* TaNbO5 (Cm), (010) surface, 9.6 Å film: DFT-r2SCAN (remark: doubtful: it includes the strain energy of another functional's geometry) surface energy per unit area 0.9 J m⁻²
* GaAlO3 (R3c), (11-20) surface, 9.9 Å film: HSE06@PBE EA 4.6 eV
* monoclinic PbGe₂Si₃C₃Sn₃ (Cm): MS2 (remark: doubtful: it includes the strain energy of another functional's geometry) energy of mixing ΔE_mix (reference states: GeSiCSn and PbSiCSn, both in space group Cm) 64.73 meV atom⁻¹
* trigonal MoCrTaC₃ (P3m1), under +1% of biaxial strain in the (0001) plane: DFT-r2SCAN density of states within about 0.4 eV of the Fermi energy 0.409 states/eV per atom, spin polarisation near the Fermi level 8.24 %, maximum local spin moment 2.050 μB
* tetragonal Ti₂HfN₃ (I4/mmm): DFT-r2SCAN unit-cell parameter a 3.078 Å, lattice constant c 13.09 Å
* hexagonal BN (P6̄m2): rev-vdW-DF2 electron effective mass 0.85 m0
* orthorhombic TiHfO₄ (Pmn2₁), (100) surface, 5.9 Å film: DFT-PBEsol ionisation energy 7.6 eV
* rhombohedral In₂PSb (R3m), (112̄0) surface, 8.7 Å film: DFT-PBEsol calculated band gap Eg 0.9 eV
* ferroelectric orthorhombic HfO₂, (100) surface, 10.4 Å film: PET-OMAD-S (machine-learned potential) surface energy per unit area 1.5 J m⁻²
* low cristobalite (SiO₂), Sb_Si defect, 1 in 8: DFT-PBEsol net μ_spin per cell 1 μB, maximum local spin moment 0.212 μB
* tetragonal AlFe₆AsN₂ (I4̄2m), (100) surface, 7.8 Å film: DFT-PBEsol net magnetic moment μ 0.9 μ_B/atom
* GaAl7 (R-3m), (11-20) surface, 5.5 Å film: r²SCAN+D3(BJ)-ATM electronic density of states at the Fermi level N(EF) 0.357 states/eV per atom
* CuAl, (001) film, about 13 Å thick (on the ordered crystal's own axes), with Au for the outermost Cu: DFT-PBE average nearest-neighbor distance 2.538 Å, thickness t measured between outermost atomic centres 11.97 Å, distance from a substituent to the closest unsubstituted atom of the slab 2.569 Å
* Na2Au2PbGe (Cm), neutral Na vacancy (site 2 of 2), 24-atom cell, from the pure elements: DFT-r2SCAN (remark: doubtful: it includes the strain energy of another functional's geometry) formation enthalpy 1.5 eV
* Rh2CoNiTi2Al2 (Cmmm): DFT (LDA) density of states within about 0.4 eV of the Fermi energy 0.794 states/eV per atom
* CrSb, (10-10) film, about 10 Å thick: DFT-PBEsol work function 4.8 eV
* orthorhombic WTa (Cmmm): DFT-PBE average volume per atom 17 Å^3/atom
* monoclinic ZnCd₂Cl₆ (C2/m): PBE+D3(BJ) calculated minimum vertical band gap 3.747 eV
* Sn₃ZrBa₄P₄Cl₄, sheet: DFT-PBE density of states within about 0.4 eV of the Fermi energy 0.344 states/eV per atom
* monoclinic MgGeO₃ (C2/m): DFT-PBEsol (remark: without LO-TO splitting) highest phonon wavenumber at q = 0 (without LO–TO splitting) 836 cm⁻¹; vs measured: MgGeO3 (R-3): highest zone-centre phonon 722 cm⁻¹ (powder, Raman and infrared spectroscopy)
* hexagonal TaZrB₄ (P6/mmm), V_Ta (q = 0) defect, 24-atom cell, from the pure elements: MACE-MPA-0 (machine-learned potential) formation enthalpy 3.4 eV
* wurtzite LiBr (P63mc), neutral Br interstitial, 36-atom cell, Li-rich: DFT-r2SCAN formation enthalpy 5.1 eV
* orthorhombic CaCl₂ (Pnnm), (001) surface, 8.2 Å film: DFT-PBEsol EA 2.0 eV
* CuAu-type BiLi, Zn_Li defect, 6.25% Zn: LAK (remark: doubtful: differences from other cells or methods may come from unequal k-meshes, smearings or other settings) density of states within about 0.4 eV of the Fermi energy 0.318 states/eV per atom